With PBEsol, we obtain for LiAgSb2O4 [Pm] a B_0 of 33 GPa.
Calculations on K2AuI3Br2 [P-1] with mBEEF (remark: doubtful: it includes the strain energy of another functional's geometry) yield a formation enthalpy of -1.1 eV atom⁻¹.
With r2SCAN, we obtain for the (100) surface of Ga3PAs2 [C2] (5.9 Å film) a calculated minimum direct energy gap of 0.523 eV.
With TM, we obtain for V substituting for Hf (site 1 of 2) in Pb3Hf2TiO9 [P3m1] (1 in 4) a total spin moment per cell of 1 μ_B and a maximum local spin moment of 0.918 μ_B.
With r2SCAN, we obtain for neutral Ti_i in monoclinic MgHfTi2O7 [C2] (33-atom host supercell, chemical potentials taken from the elemental phases) (remark: doubtful: the cell isn't fully relaxed) a formation energy of 1.1 eV.
Calculations on rhombohedral ordered Mg0.25Cd0.75Te0.75Se0.25 [R3m] with PBEsol yield a calculated E_gap of 0.9 eV.
Calculations on orthorhombic Ni3Ge2 [Pmma] with MACE-MPA-0 (machine-learned potential) yield a V/N of 13 Å3/atom.
With LDA, we obtain for Hg substituting for In (site 1 of 2) in In2PbBr6 [R3] (1 in 8) a total spin moment per cell of 0.991 μ_B and a maximum local spin moment of 0.122 μ_B.
Calculations on tetragonal LaScP [I4/mmm] with PET-OMat-S (machine-learned potential) yield a V/N of 23 Å3/atom.
With HSE06, we obtain for Hg_Li in tetragonal LiVN2 [I-42d] (1 out of 8) a substitution energy of 3.7 eV.
With vdW-DF-cx, we obtain for a rhombohedral RbTlI2(11-20) slab [R3m] (14.7-Å-thick slab) an ionisation energy of 5.2 eV.
With SevenNet-l3i5 (machine-learned potential), we obtain for hexagonal Nb2CoNi3 [P63/mmc] a V/N of 13 Å3/atom.
Calculations on triclinic RbSnTe2S [P-1] with HSE06 yield a V/N of 39 Å3/atom.
Calculations on orthorhombic TiRu6Al5 [Cmmm] with r2SCAN yield an average DOS within approximately ±0.4 eV of the Fermi level of 0.695 states/eV per atom.
Calculations on a tetragonal Au5Cu(110) slab [P4/mmm] (6.1-Å-thick slab) with r2SCAN+SOC yield a surface energy σ of 1.2 J/m^2.
With r2SCAN, we obtain for a neutral Al-on-Sc antisite (next to 1 Ag, 3 Al and 4 Ga) in Sc4AgGa2Al [R-3m] (32-atom cell, from the pure elements) a formation energy of 0.9 eV.
Calculations on a monoclinic SrCoGe2O6(001) slab [C2/c] (5.3-Å-thick slab) with r2SCAN yield a net magnetic moment μ of 0.3 μ_B/atom.
With HSE06, we obtain for neutral Ti_Zr (site 2 of 2) in trigonal ordered Zr0.5Ti0.5N [P-3m1] (48-site supercell) an average DOS within approximately ±0.4 eV of the Fermi level of 0.311 states/eV per atom.
Calculations on orthorhombic Co6Cu2AgAl6 [Fmmm] with PBEsol yield a net magnetic moment μ of 0.5 μ_B/atom.
Calculations on orthorhombic ordered InGaSn0.5Ge0.5Te3 [Amm2] with BEEF-vdW yield a formation enthalpy of -0.2 eV atom⁻¹.
With PBEsol, we obtain for neutral V_W in cubic ScWF6 [Fm-3m] (32-site supercell) an average DOS within approximately ±0.4 eV of the Fermi level of 0.736 states/eV per atom.
With r2SCAN, we obtain for tetragonal BaIn2O4 [I41/amd] a calculated maximum gap around the Fermi energy of 2.122 eV and a calculated ε(lowest unoccupied) − ε(highest occupied) of 2.122 eV. In experiments on BaIn2O4 (monoclinic, P21/c), the band gap is 2.8 eV (powder, diffuse reflectance).
Calculations on monoclinic Hf2PtS2Te2Se2 [Cm] with r2SCAN+D3(BJ) yield an average DOS within approximately ±0.4 eV of the Fermi level of 0.331 states/eV per atom and an excess enthalpy over a mechanical mixture of Cm Hf2PtS2Se4 and Cm Hf2PtS2Te4 of 45.08 meV per atom.
With PBEsol, we obtain for Sn substituting for Ga (site 2 of 6) in a sheet of Ga6Te5Se (1 in 18) (remark: doubtful) an E_vac − E_F of 4.2 eV.
With r2SCAN, we obtain for a tetragonal BaMgAsF(100) slab [P4/nmm] (10.9-Å-thick slab) an ionisation energy of 3.8 eV.
Calculations on Zr substituting for Ti in TiW2 [Fd-3m] (1 in 8) with SCAN yield an average DOS within approximately ±0.4 eV of the Fermi level of 0.512 states/eV per atom.
Calculations on the (100) face of orthorhombic Al2O3 (alumina) [Cmc21] (19.4-Å-thick slab) with HSE06 yield a conduction band minimum below the vacuum level of 6.3 eV. Experimentally, Al2O3 (phase not stated) has an electron affinity of 1 eV.
With LDA, we obtain for SiTe2 [Ibam] (remark: doubtful: it includes the strain energy of another functional's geometry) a formation enthalpy of 0.1 eV atom⁻¹.
With PBEsol+D3(BJ), we obtain for trigonal ordered In0.5Al0.5P0.5Sb0.5 [P3m1] (remark: doubtful: it includes the strain energy of another functional's geometry) a formation enthalpy of -0.1 eV atom⁻¹.
Calculations on InGa5TeSe5 [Cm] with PBEsol+D3 yield a calculated E_gap of 0.7 eV.
With HSE06, we obtain for neutral Ti_Co (site 1 of 2) in hexagonal TiNbCo6 [P-6m2] (24-site supercell) an average DOS within approximately ±0.4 eV of the Fermi level of 0.479 states/eV per atom.
With PBEsol, we obtain for a monoclinic BaTiS4(001) slab [C2/c] (13.9-Å-thick slab) a calculated E_gap of 1.2 eV.